First-principles data

BaSrAsBr [R3m] by LDA → formation enthalpy -1.7 eV atom⁻¹
AuInSn [P63mc] by r²SCAN → density of electronic states g(E) within roughly 0.2 eV on either side of the Fermi level 0.418 states/eV per atom, intraband plasma frequency ωp (isotropic average) 7.058 eV, bare in-plane plasma frequency ωp,ab 7.335 eV, c-axis Drude plasma frequency 6.468 eV, directionally averaged resistivity–mean free path product 10.32 10⁻¹⁶ Ω m², basal-plane ρλ 9.847 10⁻¹⁶ Ω m²
W2VMo3Cr2 [I4mm] by MACE-MPA-0 (machine-learned potential) → VRH shear modulus G 112.4 GPa, Hill-averaged Young's modulus 302.6 GPa, highest Γ-point phonon frequency of the simulation cell 307.4 cm^-1, energy relative to the composition-weighted average of WMo2Cr and WV2Cr in their P4mm forms -31.82 meV/atom, Poisson's ratio (Hill) 0.346, vL (polycrystal) 6.429 km s⁻¹
In2SiGeO7 [P21] by MACE-MPA-0+D3(BJ) (machine-learned potential) → θD from the mean sound velocity 453.4 K
Pt2AuZn [Pmm2] by r²SCAN → cell volume per atom 15 Å^3/atom
Cd2Zn2SeTe3 [R3m] by PBEsol → calculated direct gap Eg,dir 0.455 eV
TlPbGaCl6 [P3] by PET-MAD-S 1.6 (machine-learned potential) → cell volume per atom 27 Å^3/atom
YZnP [P-6m2], on the lattice of YCuP by PBEsol (remark: doubtful) → intraband plasma frequency ωp (isotropic average) 1.841 eV, bare in-plane plasma frequency ωp,ab 1.896 eV, c-axis Drude plasma frequency 1.725 eV, bulk resistivity × MFP, c direction 79.33 10⁻¹⁶ Ω m²
WMoSn [I4/mmm], at 1.5 GPa by PBEsol → cell volume per atom 18 Å^3/atom
zinc-blende ZnS [F-43m], -2% uniaxial strain along [001] by PET-OMat-S (machine-learned potential) → strain energy per atom 1.315 meV/atom, uniaxial normal stress (compression negative) -1.075 GPa
NiPd2Cu3P6 [R-3] by PBEsol → formation enthalpy -0.2 eV atom⁻¹
Zr4AuSnC2 [P-6m2] by r²SCAN → ρ(300 K) 57 micro-ohm cm
L21 TiCo2Sn by r²SCAN → formation enthalpy -0.4 eV atom⁻¹ [measured: formation enthalpy = -0.398 eV/atom (powder, 298 K, high-temperature direct synthesis calorimetry)]
Cu2SiO3 [Cmc21] by GW (G0W0 from r2SCAN) → calculated band gap 2.8 eV
YCuSi [P-62m] by PBEsol (remark: without LO-TO splitting) → highest Γ-point phonon frequency 352 cm^-1
LiAgO [Cmmm] by PBEsol → bulk modulus 88 GPa